formula & symmetry & case & theory & result & expt. \\
\hline
Ga$_{3}$P$_{2}$Sb & P3m1 & - & HSE06 & calculated lowest direct bandgap 0.518 eV & Ga3P2Sb (alloy, F-43m): band gap 1.7 eV (film, spectroscopic ellipsometry) \\
SrMgSeTe & R3m & - & HSE06 & calculated lowest direct bandgap 2.600 eV & - \\
BeZnTe$_{2}$ & Pmn2$_{1}$ & +2.4% uniaxial deformation along [001], cell otherwise fixed & r²SCAN0 & calculated lowest direct bandgap 3.653 eV & - \\
Si$_{2}$S$_{3}$O & C2 & (010) biaxial strain, ε$_{∥}$ = +3%, ε$_{⊥}$ = 0 & HSE12s & calculated lowest direct bandgap 4.551 eV; energy relative to the unstrained structure 10.73 meV per atom; mean in-plane stress σ$_{∥}$ (positive = tensile) 2.629 GPa & - \\
RuIn$_{3}$ & P4$_{2}$/mnm & +2.4% shear deformation between [001] and [110] & vdW-DF-cx & calculated lowest direct bandgap 0.577 eV & - \\
ordered Hg$_{0.5}$Zn$_{0.5}$S & Cm & - & BEEF-vdW & calculated lowest direct bandgap 0.507 eV & - \\
HgZn$_{4}$S$_{2}$Te$_{3}$ & R3m & - & HSE06 & calculated lowest direct bandgap 0.284 eV & - \\
Bi2Sb4O8Se & P-1 & - & optB88-vdW & calculated lowest direct bandgap 1.871 eV & - \\
Sr$_{5}$AsP$_{7}$ & Cm & - & ωB97X & calculated lowest direct bandgap 6.320 eV & - \\
Sc2InN3 & I4/mmm & +1.5% biaxial strain in the (001) plane & B3LYP & calculated lowest direct bandgap 2.095 eV & - \\
Sc$_{3}$YAlN$_{5}$ & I4mm & - & HSE06 & calculated lowest direct bandgap 1.122 eV & - \\
Ca$_{3}$BeN$_{2}$O & P4/mmm & - & BLYP & calculated lowest direct bandgap 1.471 eV & - \\